{"compound": "ScIn3Cl6", "space_group": "P21/c", "method": "DFT-HSE06", "theoretical direct gap Eg^dir [eV]": 3.25}
{"compound": "lanthanum hexaboride", "space_group": "Pm-3m", "method": "DFT-r2SCAN", "cell volume per atom [Å3/atom]": 10.2, "measured": "volume = 10.26 Å³/atom (diffraction)"}
{"compound": "PbS3Sn", "space_group": "Pnma", "method": "r²SCAN+rVV10", "cell volume per atom [Å3/atom]": 23.5}
{"compound": "bismuth oxytelluride", "space_group": "I4/mmm", "method": "r²SCAN with spin-orbit coupling", "signed inversion gap at the r2SCAN level (positive if normal, negative if inverted) [eV]": 0.71}
{"compound": "silicon(IV) selenide", "space_group": "I-42d", "method": "DFT-HSE06", "theoretical electronic band gap [eV]": 3.28, "measured": "SiSe2 (phase not stated): band gap = 2.4 eV"}
{"compound": "KSrBi", "space_group": "P63/mmc", "method": "DFT-HSE06", "theoretical electronic band gap [eV]": 0.27}
{"compound": "ordered Sn0.5Ge0.5S", "space_group": "Pmn2_1", "method": "r²SCAN with independent particles and optB86b-vdW's gap", "ion-clamped dielectric constant within the independent-particle approximation (IPA)": 14.30, "spread of the absorption onset energy E_onset between polarisations [eV]": 0.11}
{"compound": "Se4SnSr2", "space_group": "Ama2", "method": "DFT-HSE06", "theoretical direct gap Eg^dir [eV]": 2.46}
{"compound": "AgAu3O6", "space_group": "P1", "system": "wavelength: 2090", "method": "at 2090 nm, r²SCAN carried to HSE06's gap by Miller's rule", "maximum phase-matched effective nonlinear coefficient at 2090 nm [pm/V]": 30.65, "nonlinear optical figure of merit d²/n³ for phase matching at 2090 nm [pm²/V²]": 40.44, "Kurtz–Perry effective NLO coefficient dKP at a fundamental wavelength of 2090 nm [pm/V]": 26.40, "largest nonlinear optical coefficient d at 2090 nm with all waves polarised in the same direction [pm/V]": 53.98}
{"compound": "AcBN2", "space_group": "Cmc2_1", "method": "DFT-r2SCAN", "net magnetization [μB per atom]": 0.00}
{"compound": "AlS2Tl", "space_group": "I4/mcm", "method": "r²SCAN+rVV10", "effective hole mass mh* along the direction of largest mass [m_0]": 3.069, "energy separation to the next band at the valence band maximum [eV]": 0.88, "averaged effective mass of the heavier carrier type (electron or hole) [m_0]": 0.64, "electron–hole directional contrast": 24.9}
{"compound": "Cl6MgMn", "space_group": "R3", "method": "r²SCAN+rVV10", "average electron effective mass [m_0]": 5.43}
{"compound": "K2Mo3S3", "space_group": "P-6m2", "method": "r²SCAN+rVV10", "plasma frequency along the direction where it is highest [eV]": 3.95, "ratio of the largest to the intermediate principal plasma frequency": 5.0}
{"compound": "potassium isocyanate", "space_group": "R3m", "method": "DFT-HSE06", "theoretical direct gap Eg^dir [eV]": 6.04}
{"compound": "PdTe4Y4", "space_group": "P-43m", "method": "r²SCAN, for the best-conducting or the mean polarisation", "remark": "above a zero of ε1 at 2.11 eV that is too damped to count", "lowest plasmon energy (best-conducting or mean polarization) [eV]": 15.72}
{"compound": "BrCl6CsZr", "space_group": "P-1", "method": "DFT-r2SCAN", "net magnetization [μB per atom]": 0.00}